## Na₂CuAs (#63), -1% [001] uniaxial strain
r2SCAN results
volume per atom: 20.6 Å3/atom

## Co₄PtNi (#191), at a pressure of 6 GPa
PBEsol results
volume per atom: 11.1 Å3/atom

## NaHO (#36)
PBEsol results
volume per atom: 9.7 Å3/atom
experiment: NaHO (P21/m): volume = 10.98 Å³/atom (diffraction)

## MgTiRhIn (F-43m)
r2SCAN results
volume per atom: 16.6 Å3/atom